First-principles data

crystal & space group & method & volume [Å³/atom] & experimental value \\
\hline
TaCoSb & F-43m & DFT-PBE & 17.7 & - \\
LaNi₂SiGe & Fmm2, #42 & DFT-PBE & 17.2 & - \\
anti-CdCl2-type Cs₂O & - & SevenNet-l3i5+D3(BJ) (machine-learned potential) & 34.4 & volume 33.10 Å³/atom (diffraction) \\
Mg14SiGeN12 & I222 & PET-OMAD-S (machine-learned potential) & 11.6 & - \\